Simulation summary

Formula; Symmetry; Case; Theory; Result; expt.
Rh₂LaGeP; P4/nmm; -; phonons alone in r2SCAN, at 300 K; "electronic mean free path ℓ at room temperature from r²SCAN, with any spin–orbit coupling correction included 3.3 nm; resistivity due to electron-phonon scattering at room temperature 52.48 μΩ·cm"; -
Y5Al2Te2; Cmce; -; r2SCAN meta-GGA; "modulus of elasticity in shear 34 GPa; tensile modulus 87 GPa"; -
Sn₂Ni₃Mg₂; R3m; -; r2SCAN+rVV10; enthalpy of formation -0.29 eV per atom; -
CsSbO₃; R3̄; -; HSE06+D3; mean atomic volume 18.2 Å^3/atom; -
Nb₃Ti₅; Pmm2; -; r2SCAN meta-GGA; mean atomic volume 17.7 Å^3/atom; -
LiNbO3-type magnesium metatitanate; R3c; -; Boltzmann equation in r2SCAN; "off-diagonal fraction κ_OD/κ_L at room temperature (BTE, r2SCAN) 4.15 %; highest-to-lowest directional ratio of lattice thermal conductivity κ_l at room temperature obtained by solving the BTE with r2SCAN force constants 1.03; r2SCAN BTE phonon thermal conductivity κ_ph in the direction of poorest heat conduction at room temperature 12.27 W/m·K; r2SCAN Boltzmann-equation mean phonon linewidth relative to frequency at room temperature 1.30 %; mean phonon thermal conductivity at room temperature calculated with the r2SCAN functional 12.5 W/m·K"; MgTiO3 (R-3): thermal conductivity 7.53 W/(m K) (commercial dielectric ceramic grade)
Ti₂Si₂O₇; C2/m; -; r2SCAN meta-GGA; "crystal density 3.61 g cm⁻³; formation energy ΔE_cp relative to the most competing phases 37 meV per atom; cohesive energy (E_coh) 6.54 eV per atom"; -
Ta₆Ba₄O₁₉; I23; -; r2SCAN+rVV10; net magnetization 0.00 μB/atom; -
AlB2-type vanadium diboride; -; -; DFT (PBEsol); "ρ_ph(300 K) along the most conductive axis 6.16 μΩ·cm; maximum-to-minimum directional resistivity ratio 1.33; resistivity due to phonon scattering at 77 K, calculated with Ziman's formula 0.28 μΩ·cm; relative temperature coefficient of the electron-phonon resistivity, d(ln ρ)/dT, at room temperature 0.497 % per K; τ_Drude(300 K) 17.4 fs; PBEsol plasma energy 6.18 eV"; -
Sn₂TiO₆; P4₂/mnm; -; r2SCAN+U+rVV10; "maximum directional κ_L at room temperature from the r2SCAN+U phonon Boltzmann transport equation 24.90 W/m·K; Δκ_L/κ_L on enriching every element to a single isotope (T = 300 K, r2SCAN+U+vdW) 2.8 %"; -
Pt₂Se₃; R3̄m; -; r2SCAN meta-GGA; net magnetization 0.00 μB/atom; -
HfMoO4; P2/c; -; r2SCAN meta-GGA; frequency of the softest optical mode at the Brillouin-zone center 113 cm^-1; -
W₃Zr₃N; Fd3̄m; -; r2SCAN meta-GGA; net magnetization 0.00 μB/atom; -
Al₂MgGeN₄; I4̄2m; temperature: 300, mass of: Al, mass: 69.7; Boltzmann equation in r2SCAN, with Al's mass set to 69.7; "Tr(κ_ph)/3 at room temperature from the phonon Boltzmann equation at the r2SCAN level, with one atomic species assigned a different mass 100.51 W/m·K; phonon thermal conductivity κ_ph in the highest-κ direction at room temperature, from the Boltzmann equation with r2SCAN and a modified mass for one element 100.71 W/m·K; lowest directional κ_L at room temperature (r2SCAN, phonon BTE, mass of one element altered) 100.11 W/m·K; ratio of maximum to minimum directional lattice thermal conductivity at room temperature from the Boltzmann transport equation with r2SCAN and an altered atomic mass for one element 1.01; orientationally averaged lattice thermal conductivity κ_l at room temperature with monoisotopic elements and mass substitution on one species (Peierls–Boltzmann equation, r2SCAN) 106.84 W/m·K; mean phonon Γ/ω at room temperature (r2SCAN BTE, atomic mass of one species altered) 0.34 %"; -
Mg2TeSe; R3m; -; AMSET without the carriers' screening of phonons (r2SCAN's bands fitted to HSE06's, with spin-orbit coupling); "AMSET-calculated electron mobility μ_e at 900 K 37 cm2/V·s; AMSET power factor at 900 K and optimal electron doping 5.0 μW/(cm K²); AMSET thermopower at n = 10¹⁹ cm⁻³ and T = 900 K -256 μV K⁻¹; ZT at optimal n-type doping (T = 900 K, assumed κ_L) 0.30; μ_e (AMSET, 900 K, second-best axis) 37 cm2/V·s; inverse electron lifetime due to polar phonons in the impurity-free crystal at 900 K 187.5 per ps"; -
Mo₂CrLiO₈; P1̄; -; r2SCAN+U; "site magnetic moment (max.) 2.38 Bohr magnetons; volume magnetization μ_0M 0.00 T; magnetic energy difference ΔE = E_other − E_FM (lowest-energy other order) -4 meV per magnetic atom"; ordered moment 2.3 μB (for Cr, low-temperature neutron diffraction)
La₂Sr₂O₅; Cmce; -; HSE06 hybrid DFT; enthalpy of formation -3.10 eV per atom; -
Hf3ZrN4; P-6m2; -; r2SCAN meta-GGA; "modulus of elasticity in shear 190 GPa; tensile modulus 461 GPa"; -
In₂MgSe₂S₂; R3̄m; -; r2SCAN+rVV10, without spin-orbit coupling, over all directions; average electron effective mass 0.18 mₑ; -
InMoHf₂; P4/mmm; -; r2SCAN meta-GGA; net magnetization 0.00 μB/atom; -
Mo₂TaO₆; P4₂/mnm; -; HSE06 hybrid DFT; net magnetization 0.00 μB/atom; -
calcium tellurite; P2₁; -; r2SCAN+rVV10; "crystal density 4.33 g cm⁻³; formation energy ΔE_cp relative to the most competing phases 21 meV per atom; cohesive energy (E_coh) 4.82 eV per atom"; -
CrBeLa₃S₇; P6₃; -; r2SCAN meta-GGA; "Λ at κ_cum/κ_L = 0.5 (r2SCAN phonon BTE, 300 K) 54.8 nm; four-phonon scattering fraction for heat-carrying modes at room temperature from the Boltzmann transport equation with r2SCAN 4.0 %"; -
LuSe₂; C2/m; -; HSE06 hybrid DFT; theoretical direct band gap 2.36 eV; -